Calculated properties

r2SCAN predicts that Ni2Mo3O8 (P63mc) (+1% uniaxial strain along [0001]) (remark: doubtful: a label or description may not fit the structure that was computed) has a lattice parameter a of 5.742 Å, a cell length c of 10.22 Å, a mass per unit volume of 6.070 g/cm^3, an average distance from each atom to its closest neighbor of 1.956 Å, a shortest Mo–neighbor distance in the first coordination shell of 1.999 Å and a maximum first-shell bond length around molybdenum of 2.067 Å. When unstrained Ni2Mo3O8 (P63mc) is measured, a = 5.757, c = 9.88 Å (300 K, powder diffraction). r2SCAN predicts that the Ba-Sr-Hg-Pb compound BaSrHgPb (#216) has an E_f of -0.74 eV per atom. rev-vdW-DF2 gives the indium gallium sulfide In5Ga3S8 (#156) a volume per atom of 24.8 Å3/atom. MACE-MPA-0 (machine-learned potential) predicts that the scandium carbide Sc5C (#166) has a Hill-averaged shear modulus G_H of 34.33 GPa, a polycrystalline Young's modulus (Hill) of 85.93 GPa, an elastic stiffness coefficient c11 of 137.1 GPa, an elastic stiffness coefficient c12 of 43.33 GPa, an elastic stiffness coefficient c13 of 23.51 GPa and an elastic stiffness coefficient c33 of 84.62 GPa. r2SCAN predicts that the manganese cobalt phosphide MnCoP (#189) (at the lattice parameters of MnRhP) has an average distance from each atom to its closest neighbor of 2.430 Å and an average distance from the Co site to its 4 nearest neighbors of 2.375 Å. r2SCAN+rVV10+SOC predicts that SrAg2Pb2 (P4/nmm) (remark: doubtful) has a density of states N(E) averaged over approximately E_F ± 0.2 eV of 0.481 states/eV per atom. r2SCAN gives Cd3Zn5Se4Te4 (#160) a volume per atom of 27.9 Å3/atom. PBEsol predicts that the vanadium tantalum niobium oxide V2TaNbO8 (#35) (spin-paired calculation) has a density of states N(E) averaged over approximately E_F ± 0.4 eV of 0.629 states/eV per atom and a ΔE with respect to the FM-initialized state of 293.1 meV per V atom. PBEsol predicts that RhCo4NiGa2 (R-3m) has a volume per atom of 11.5 Å3/atom. PBEsol predicts that the In-Y-Pd compound InY2Pd3 (#123) has a bulk elastic modulus of 109 GPa. PBEsol+SOC gives MgNdNi2P2 (P-3m1) a density of states N(E) averaged over approximately E_F ± 0.2 eV of 1.032 states/eV per atom, a largest local magnetic moment (spin contribution) of 2.895 μ_B and a largest orbital moment magnitude on any atom of 1.979 μ_B. PET-OMat-S (machine-learned potential) predicts that the Ni-Cu-In compound Ni2CuIn (#123) has a lowest optical phonon frequency at Γ (imaginary shown as negative) of 113.8 cm-1. r2SCAN gives GaAl6NP6 (#8) an electron effective mass of 0.56 m0. HSE06 gives β-tridymite silicon dioxide (#194) (under +3.6% shear between [1-100] and [0001]) a theoretical minimum direct band gap of 7.172 eV, a strain energy per atom of 3.367 meV/atom and a shearing stress of 1.775 GPa. When unstrained SiO2 (P42/mnm) is measured, the optical gap is 8.75 eV (single crystal, 290 K, optical absorption threshold). rVV10 gives O1-nickel(IV) oxide (#164) (+3% axial strain in the [0001] direction) (remark: doubtful: it relaxed to a cell whose proportions differ from the given one's by over 8%) an electron effective mass of 0.79 m0. LDA gives SiSe2 (silicon(IV) selenide) (#194) (remark: doubtful) a density of states N(E) averaged over approximately E_F ± 0.2 eV of 0.392 states/eV per atom. PBEsol gives HgInSbSe (#160) a Hill-averaged shear modulus G_H of 17.35 GPa, a polycrystalline Young's modulus (Hill) of 46.04 GPa, an elastic stiffness coefficient c11 of 69.76 GPa, an elastic stiffness coefficient c12 of 31.01 GPa, an elastic stiffness coefficient c13 of 29.47 GPa and an elastic stiffness coefficient c33 of 79.99 GPa. r2SCAN gives Ga3Al3N5P (#25) (-1% axial strain in the [010] direction) a volume per atom of 12.1 Å3/atom. PBEsol gives the calcium zirconium titanium oxide Ca2ZrTiO6 (#123) (remark: doubtful) a hole effective mass (harmonic mean over directions) of 1.449 m0. HSE06 predicts that Cs2HgSnS4 (C2) has an E_f of -0.82 eV per atom. PBEsol predicts that the barium vanadium oxide BaVO3 (#11) has an average distance from the Ba site to its 7 nearest neighbors of 2.717 Å. r2SCAN gives Sr2CdO2I2 (#12) a volume per atom of 26.2 Å3/atom. rVV10 predicts that C28H22O2S4 (#14) has a volume per atom of 10.5 Å3/atom. Measurements on it find a volume of 10.96 Å³/atom (173 K, diffraction). PBEsol predicts that the lithium lutetium scandium telluride Li4LuSc3Te8 (#12) has a bulk elastic modulus of 48 GPa. PBEsol gives the lithium germanide Li5Ge (#155) a mass per unit volume of 1.893 g/cm^3, an average distance from each atom to its closest neighbor of 2.742 Å, a lattice parameter a of 4.889 Å, a cell length c of 13.64 Å and an average distance from the Li site to its 12 nearest neighbors of 2.819 Å. r2SCAN gives the Mn-Pd-Ga compound MnPd2Ga (#139) a magnetization M of 1.09 μB/atom. r2SCAN gives Ni2SiO4 (nickel(II) orthosilicate) (#227) (under 5 GPa) an electron effective mass of 1.29 m0. HSE06 predicts that the calcium nickel manganese oxide Ca3NiMnO6 (#167) (remark: not the ground state) has a theoretical E_gap of 4.06 eV. HISS gives NiSi (nickel monosilicide) (#12) a density of states N(E) averaged over approximately E_F ± 0.2 eV of 0.194 states/eV per atom. HISS predicts that Mn2Ir2Co2GaSi (#115) (+0.75% (001) biaxial strain) has a density of states N(E) averaged over approximately E_F ± 0.2 eV of 0.336 states/eV per atom, a spin polarization near E_F of -16.57 %, a largest local magnetic moment (spin contribution) of 4.050 μ_B, a strain energy per atom of 1.139 meV/atom and an average in-plane stress (tensile positive) of 1.714 GPa. HSE06 gives Al8N2P4SbAs (#42) (+4.5% [001] uniaxial strain, lateral dimensions fixed) a theoretical minimum direct band gap of 0.650 eV. PBEsol+D3(BJ) gives Li2AgAsSeS3 (#8) an onset energy of strong light absorption (abs. coeff. 10/μm) of 1.645 eV, an optical reflectance for 589 nm light of 25.35 %, a refractive index at 589 nm of 2.395, a k (589 nm) of 1.144, a refractive index at 193 nm of 2.397 and a k (193 nm) of 1.840.